Simulation summary

Measurements on In (I4/mmm) find a plasma energy of 10.9 eV (unrestricted Drude plus two-Lorentz fit). In (I4/mmm) was studied in PBEsol, where its DOS near EF (about ±0.2 eV) equals 0.442 states/eV per atom, its Fermi-surface average of vF equals 15.17 10⁵ m/s, its directionally averaged bare plasma frequency equals 10.76 eV, its in-plane Drude plasma frequency equals 10.94 eV, its ωp ∥ c equals 10.39 eV and its product of resistivity and electron mean free path, averaged over directions equals 6.924 10⁻¹⁶ Ω m².
Mo₂Ta₂CN (#119) was studied in PBE, where its DOS near EF (about ±0.2 eV) equals 0.469 states/eV per atom.
Within PW91, VH₂ (vanadium dihydride) (#225) (on the lattice of NbH2) is found to have a DOS near EF (about ±0.2 eV) of 0.671 states/eV per atom, a Fermi-surface average of vF of 2.616 10⁵ m/s and a largest local spin magnetic moment μ_spin of 0.000 Bohr magnetons.
Within revTPSS, full-Heusler SnPd₂Lu is found to have a DOS near EF (about ±0.2 eV) of 0.428 states/eV per atom and a Fermi-surface average of vF of 5.756 10⁵ m/s.
tungsten niobium silicide (WNbSi₄) (#123) was studied in rSCAN, where its DOS near EF (about ±0.2 eV) equals 0.222 states/eV per atom.
Within PBEsol, intermetallic AlCu₃ (#47) is found to have a DOS near EF (about ±0.2 eV) of 0.284 states/eV per atom, a Fermi-surface average of vF of 10.12 10⁵ m/s, a directionally averaged bare plasma frequency of 8.501 eV and a product of resistivity and electron mean free path, averaged over directions of 7.440 10⁻¹⁶ Ω m².
niobium zirconium ruthenium carbide (NbZrRuC) (#187) (on the lattice of NbMoRuC) was studied in r2SCAN, where its DOS near EF (about ±0.2 eV) equals 0.524 states/eV per atom.
Within PBEsol, intermetallic NbIr₃ (#221) is found to have a DOS near EF (about ±0.2 eV) of 0.389 states/eV per atom, a Fermi-surface average of vF of 6.127 10⁵ m/s, a directionally averaged bare plasma frequency of 5.549 eV and a product of resistivity and electron mean free path, averaged over directions of 12.17 10⁻¹⁶ Ω m².
fcc calcium was studied in PBE+D4, where its DOS near EF (about ±0.2 eV) equals 1.300 states/eV per atom, its Fermi-surface average of vF equals 3.770 10⁵ m/s, its directionally averaged bare plasma frequency equals 4.173 eV and its product of resistivity and electron mean free path, averaged over directions equals 12.03 10⁻¹⁶ Ω m².
Within PBEsol, CaSi2 (I41/amd) is found to have a DOS near EF (about ±0.2 eV) of 0.262 states/eV per atom, a directionally averaged bare plasma frequency of 4.034 eV, an in-plane Drude plasma frequency of 4.409 eV, an ωp ∥ c of 3.153 eV, a product of resistivity and electron mean free path, averaged over directions of 21.70 10⁻¹⁶ Ω m² and a ρλ perpendicular to the c-axis of 18.94 10⁻¹⁶ Ω m².
IrO₂ (iridium dioxide) (#136) (at 1.5 GPa) was studied in PBEsol, where its DOS near EF (about ±0.2 eV) equals 0.464 states/eV per atom, its directionally averaged bare plasma frequency equals 3.979 eV, its in-plane Drude plasma frequency equals 4.295 eV, its ωp ∥ c equals 3.256 eV, its product of resistivity and electron mean free path, averaged over directions equals 11.77 10⁻¹⁶ Ω m² and its ρλ perpendicular to the c-axis equals 10.52 10⁻¹⁶ Ω m².
Within PBE, A15 Nb₃Sb (remark: doubtful) is found to have a DOS near EF (about ±0.2 eV) of 0.498 states/eV per atom.
RuCoNiAl3 (P4mm) was studied in r2SCAN, where its DOS near EF (about ±0.2 eV) equals 0.350 states/eV per atom, its Hill-averaged shear modulus GH equals 121.4 GPa, its VRH-averaged elastic modulus E equals 301.4 GPa, its elastic stiffness constant C11 equals 319.3 GPa, its elastic stiffness constant C12 equals 130.8 GPa and its elastic stiffness constant C13 equals 123.9 GPa.
CSi₃ (#156) was studied in PBEsol, where its DOS near EF (about ±0.2 eV) equals 0.271 states/eV per atom.
Within r2SCAN+D3(BJ)-ATM, SrSi2 (P6/mmm) (on the lattice of SrGa2) is found to have a DOS near EF (about ±0.2 eV) of 0.592 states/eV per atom and a Fermi-surface average of vF of 6.383 10⁵ m/s.
Within PBE, MoWCSi (#25) is found to have a DOS near EF (about ±0.2 eV) of 0.474 states/eV per atom and a Fermi-surface average of vF of 3.804 10⁵ m/s.
Experimentally, unstrained Al (Fm-3m) has a plasma energy of 15.3 eV (Drude fit to optical data) and a product of resistivity and mean free path of 7.6 10⁻¹⁶ Ω m² (single crystal, by Fuchs' model, residual resistivity against thickness). α-aluminum (-1% biaxial strain in the (110) plane) was studied in PBE, where its DOS near EF (about ±0.2 eV) equals 0.401 states/eV per atom, its Fermi-surface average of vF equals 14.36 10⁵ m/s, its directionally averaged bare plasma frequency equals 12.45 eV and its product of resistivity and electron mean free path, averaged over directions equals 5.023 10⁻¹⁶ Ω m².
fluorite-type PtGa2 (Fm-3m) (+2% biaxial strain in the (110) plane) was studied in PBEsol, where its DOS near EF (about ±0.2 eV) equals 0.391 states/eV per atom, its Fermi-surface average of vF equals 10.10 10⁵ m/s, its directionally averaged bare plasma frequency equals 8.176 eV, its product of resistivity and electron mean free path, averaged over directions equals 8.136 10⁻¹⁶ Ω m² and its mean in-plane normal stress in the tension-positive convention equals 1.852 GPa.
intermetallic Ti₂TaAl₅ (#123) was studied in r2SCAN, where its DOS near EF (about ±0.2 eV) equals 0.469 states/eV per atom, its Hill-averaged shear modulus GH equals 87.22 GPa, its VRH-averaged elastic modulus E equals 212.8 GPa, its elastic stiffness constant C11 equals 203.7 GPa, its elastic stiffness constant C12 equals 114.2 GPa and its elastic stiffness constant C13 equals 68.64 GPa.
Within LDA, body-centered cubic barium metal (at 1.5 GPa) is found to have a DOS near EF (about ±0.2 eV) of 0.979 states/eV per atom, a Fermi-surface average of vF of 4.704 10⁵ m/s, a directionally averaged bare plasma frequency of 3.918 eV and a product of resistivity and electron mean free path, averaged over directions of 17.21 10⁻¹⁶ Ω m².
Within PBEsol, intermetallic RhPtAl₂ (#123) is found to have a DOS near EF (about ±0.2 eV) of 0.403 states/eV per atom, a Fermi-surface average of vF of 6.117 10⁵ m/s, an elastic stiffness constant C11 of 216.3 GPa, an elastic stiffness constant C12 of 236.2 GPa, an elastic stiffness constant C13 of 158.8 GPa and an elastic stiffness constant C33 of 331.3 GPa.
tungsten vanadium nitride (WVN₂) (#187) was studied in PBE, where its DOS near EF (about ±0.2 eV) equals 0.505 states/eV per atom and its Fermi-surface average of vF equals 4.188 10⁵ m/s.
Within RPBE, intermetallic IrCuAl₄ (#97) is found to have a DOS near EF (about ±0.2 eV) of 0.363 states/eV per atom.
tungsten molybdenum nitride (WMoN₂) (#187) was studied in r2SCAN, where its DOS near EF (about ±0.2 eV) equals 0.513 states/eV per atom, its Fermi-surface average of vF equals 6.367 10⁵ m/s, its directionally averaged bare plasma frequency equals 7.704 eV, its in-plane Drude plasma frequency equals 7.345 eV, its ωp ∥ c equals 8.375 eV and its product of resistivity and electron mean free path, averaged over directions equals 5.597 10⁻¹⁶ Ω m².
Within PBEsol, hafnium zirconium titanium nitride (HfZrTi₂N₄) (#119) is found to have a DOS near EF (about ±0.2 eV) of 0.385 states/eV per atom, a Hill-averaged shear modulus GH of 173.0 GPa, a VRH-averaged elastic modulus E of 430.4 GPa, an elastic stiffness constant C11 of 601.3 GPa, an elastic stiffness constant C12 of 121.8 GPa and an elastic stiffness constant C13 of 120.4 GPa.
Within PBEsol, SrSi (Cmcm) is found to have a DOS near EF (about ±0.2 eV) of 0.391 states/eV per atom, a Hill-averaged shear modulus GH of 33.05 GPa, a VRH-averaged elastic modulus E of 80.41 GPa, a Poisson's ratio (Voigt–Reuss–Hill average) of 0.216, a longitudinal wave velocity of the polycrystalline aggregate of 5.047 km/s and a shear sound speed (polycrystalline) of 3.036 km/s.
Measurements on Sn (I41/amd) find a C11 of 72 GPa (β, 301 K), a C12 of 58.5 GPa (β (white tin), tetragonal, single crystal, 301 K, adiabatic), a C13 of 44 GPa (white tin, single crystal, 288 K) and a C33 of 87 GPa (β (bct)). Within PBEsol, beta-Sn (I41/amd) is found to have a DOS near EF (about ±0.2 eV) of 0.471 states/eV per atom, a Fermi-surface average of vF of 12.85 10⁵ m/s, an elastic stiffness constant C11 of 63.81 GPa, an elastic stiffness constant C12 of 73.61 GPa, an elastic stiffness constant C13 of 33.58 GPa and an elastic stiffness constant C33 of 96.57 GPa.
intermetallic AuAg₂In (#156) was studied in PBE, where its DOS near EF (about ±0.2 eV) equals 0.207 states/eV per atom.
Within PBE, CaZn2Sb2 (P-3m1) (at 0.5 GPa) is found to have a DOS near EF (about ±0.2 eV) of 0.037 states/eV per atom.
TiS2 (I41/amd) was studied in WC (remark: doubtful), where its DOS near EF (about ±0.2 eV) equals 0.297 states/eV per atom.
silver hydride (Ag₂H) (#164) was studied in PBE, where its DOS near EF (about ±0.2 eV) equals 0.135 states/eV per atom.
Within RPBE, intermetallic SrCd (#221) (+1.12% shear strain between [001] and [110]) is found to have a DOS near EF (about ±0.2 eV) of 0.670 states/eV per atom, a Fermi-surface average of vF of 6.030 10⁵ m/s, a strain energy of 0.269 meV atom⁻¹ and a shear stress τ of 0.239 GPa.